First-principles data

As measured, unstrained NiSi (Pnma) has a band gap of 0 eV (a metal, no gap). At the DFT (PBEsol) level, MnP-type nickel monosilicide [No. 62] (uniaxial strain ∥ [001]: +2.4%) shows a calculated bandgap energy of 0.00 eV.

According to DFT-LDA, Pb2HgZnS4 [Cm] (on the lattice of Cd2HgZnS4) has a calculated lowest direct bandgap of 0.744 eV.

According to r2SCAN meta-GGA, L12 Ni3Fe [No. 221] has a calculated bandgap energy of 0.00 eV.

According to PET-OMat-S (machine-learned potential), AgNb2LiO6 [No. 155] has a cell volume per atom of 11.9 Å3/atom.

At the DFT (PBE) level, a sheet of dibismuth tritelluride (Bi2Te3) shows a calculated lowest direct bandgap of 1.229 eV.

At the SevenNet-0 (machine-learned potential) level, Hf2WNb2N5 [Immm] shows a cell volume per atom of 11.2 Å3/atom.

According to PET-MAD-S 1.6 (machine-learned potential), Al4Sr [No. 139] (+3% biaxial strain parallel to (110)) has an elastic strain energy of 13.32 meV per atom and an average in-plane stress (tensile positive) of 3.098 GPa.

At the MACE-MPA-0 (machine-learned potential) level, Li2Pd3SSe8 [R-3m] shows a lowest optical phonon frequency at Γ (imaginary shown as negative) of 65.04 cm⁻¹.

According to MACE-MPA-0 (machine-learned potential), PdNiGeSi [Pmn21] (-1% biaxial strain in the (001) plane) has a cell volume per atom of 14.1 Å3/atom.

At the PET-OMAD-S (machine-learned potential) level, Ta2VMoC2 [P3m1] shows a cell volume per atom of 12.5 Å3/atom.

At the PET-MAD-S 1.6 (machine-learned potential) level, InGa2B2P5 [I-4m2] shows a cell volume per atom of 17.4 Å3/atom.

According to DFT (PBEsol), Mo2WReO12 [No. 107] (uniaxial strain ∥ [001]: +2.4%) has a stress along the uniaxial loading direction (positive for tension) of 2.273 GPa.